DFT results

compound	space group	system	lab value	method	calculated minimum direct band gap [eV]
AlN	R3m	-	AlN (F-43m): smallest direct gap = 5.93 eV (film, spectroscopic ellipsometry)	sX-LDA	5.147
rutile SnO2	P42/mnm	-0.75% biaxial strain in the (100) plane	unstrained SnO2 (rutile, P42/mnm): band gap = 3.5 eV	GW (G₀W₀@PBEsol)	2.631